Calculated properties

TM gives CsCl-type GaRh a V/N of 13.5 A^3/atom. Measurements on it find a volume of 13.55 Å³/atom (diffraction).